Computed values

1. RbRu(CN)3 in Fm-3m: DD-r2SCANH with spin-orbit coupling theoretical band gap 4.75 eV
2. (103) Pb2LaCu3O7 surface in Pmmm: r²SCAN surface energy 0.50 J/m²
3. LiZnInP2 in P-4m2, temperature: 300: r²SCAN lattice thermal conductivity in its best direction at 300 K by the Boltzmann equation in r2SCAN 9.94 W/(m K), mean lattice thermal conductivity with one isotope of each element at 300 K by the Boltzmann equation in r2SCAN 9.01 W/(m K), share of the heat-carrying phonons' scattering that is by four-phonon collisions at 300 K by the Boltzmann equation in r2SCAN 9.1 %, free path beyond which half of the heat is carried at 300 K by the Boltzmann equation in r2SCAN 120.3 nm, lattice thermal conductivity along a at 300 K by the Boltzmann equation in r2SCAN 9.94 W/(m K), lattice thermal conductivity along b at 300 K by the Boltzmann equation in r2SCAN 9.94 W/(m K)
4. MgHf(BO3)2 in R-3: r²SCAN bulk modulus 151 GPa
5. ordered Zr0.75Ti0.25Te in P-6m2: r²SCAN bulk modulus 98 GPa
6. Ga5As5H5IBr4 in Cm, gap: HSE06, wavelength: 589, thickness: 500: r2SCAN with spin-orbit coupling, by independent particles and with the shift to HSE06's gap, at long wavelengths long-wave refractive index by independent particles with spin-orbit coupling 2.39, long-wave birefringence by independent particles with spin-orbit coupling 0.250
7. BaLa2Th(BO3)4 in P-1, temperature: 300: Boltzmann equation in r2SCAN mean lattice thermal conductivity at 300 K by the Boltzmann equation in r2SCAN 1.10 W/(m K), lattice thermal conductivity in its worst direction at 300 K by the Boltzmann equation in r2SCAN 0.88 W/(m K), ratio of the best direction's lattice thermal conductivity to the worst's at 300 K by the Boltzmann equation in r2SCAN 1.41, mean width of the phonons, as a share of their frequency, in r2SCAN at 300 K 4.7 %, share of the lattice thermal conductivity that is tunnelling between modes at 300 K by the Boltzmann equation in r2SCAN 42.01 %
8. MgGa2SiP4 in I-42m: r²SCAN magnetic moment 0.00 μB per atom
9. Mn2PdO6 in Pnnm: r2SCAN+U bulk modulus 223 GPa
10. PdPtBe2 in Fm-3m, spin-orbit: if heavy: the Boltzmann equation for a metal (r2SCAN, scaled by Ziman's formula, with PBEsol's spin-orbit correction) phonon-limited resistivity at 77 K by Ziman's formula in r2SCAN, with any correction for spin-orbit coupling 1.09 μΩ cm
11. (01-12) Rb4Pt3S5 surface in R3c: r²SCAN surface energy 0.38 J/m²
12. Zr2NbCd3 in P4/mmm: r²SCAN magnetic moment 0.00 μB per atom
13. BeSiO3 in R-3c, temperature: 300, grain: 20, mass of: Be, mass: 1.0: Boltzmann equation in r2SCAN, with Be's mass set to 1 mean lattice thermal conductivity in grains of 20 nm at 300 K by the Boltzmann equation in r2SCAN, with one element's mass changed 8.18 W/(m K)
14. ordered Ga0.2Al0.8Sb0.8As0.2 in I-4: r²SCAN shear modulus 35 GPa, Young's modulus 88 GPa
15. SrNb2Si4O14 in Pc: r²SCAN formation energy -3.04 eV per atom
16. TmOI in P4/nmm: r2SCAN+D4 density 7.50 g/cm³, energy above competing phases -110 meV/atom
17. AgAuAs2Te2 in Cc: r2SCAN+rVV10 bulk modulus 31 GPa
18. HfZrC in C2/m: r2SCAN, with independent particles film's extinction coefficient k at 365 nm 1.73, film's refractive index n at 365 nm 2.62
19. InSnSiAs in R3m, (11-26) surface: r2SCAN+rVV10 surface energy 0.92 J/m²
20. BeSeO4 in C2221: Boltzmann equation in r2SCAN+rVV10 share of the lattice thermal conductivity that is tunnelling between modes at 300 K by the Boltzmann equation in r2SCAN 3.17 %, ratio of the best direction's lattice thermal conductivity to the worst's at 300 K by the Boltzmann equation in r2SCAN 1.43, lattice thermal conductivity in its worst direction at 300 K by the Boltzmann equation in r2SCAN 6.12 W/(m K), mean width of the phonons, as a share of their frequency, at 300 K by the Boltzmann equation in r2SCAN 1.55 %, mean lattice thermal conductivity in r2SCAN with dispersion forces at 300 K 7.2 W/(m K)
21. Mg3P2 in P-3m1: HSE06 volume 19.4 Å³ per atom; vs experimental value: Mg3P2 (Pn-3m): volume 20.75 Å³/atom (diffraction)
22. BeTiGeO5 in Pnma: r²SCAN density 4.42 g/cm³, energy above competing phases 184 meV/atom, cohesive energy 5.82 eV/atom
23. CdZn2I6 in Fdd2, temperature: 300: Boltzmann equation in r2SCAN+rVV10 mean lattice thermal conductivity at 300 K by the Boltzmann equation in r2SCAN 0.20 W/(m K), lattice thermal conductivity in its worst direction at 300 K by the Boltzmann equation in r2SCAN 0.15 W/(m K), ratio of the best direction's lattice thermal conductivity to the worst's at 300 K by the Boltzmann equation in r2SCAN 1.72, mean width of the phonons, as a share of their frequency, in r2SCAN with dispersion forces at 300 K 6.3 %, share of the lattice thermal conductivity that is tunnelling between modes in r2SCAN with dispersion forces at 300 K 45 %
24. Bi2GaAsTe6 in P3m1: HSE06 theoretical least direct gap 0.62 eV